DFT results

compound; symmetry; case; method; remark; average volume per atom [A^3/atom]; experiment
CoAu5; P4/mmm; -; MACE-MPA-0 (machine-learned potential); -; 17.0; -
ZnTe; P6422; -1% biaxial strain in the (10-10) plane; PBEsol; -; 24.8; unstrained ZnTe (F-43m): volume = 28.22 Å³/atom (diffraction)
Cd2Hg3ZnS6; Cm; at 8 GPa; r2SCAN; -; 22.0; -
Co3N; P6322, no. 182; -0.5% (11-20) biaxial strain; r2SCAN; doubtful; 9.5; -
Ba4YSbO8; Cmmm; -; r2SCAN; -; 17.1; -
BaCoC2O6; R-3m; -; PBEsol; -; 11.9; -
Ti3Mo2C2N3; R3m; at 8 GPa; r2SCAN; -; 9.7; -
Bi3Sc4Se; Cmmm, no. 65; P2/m ordering; SevenNet-0 (machine-learned potential); -; 25.6; -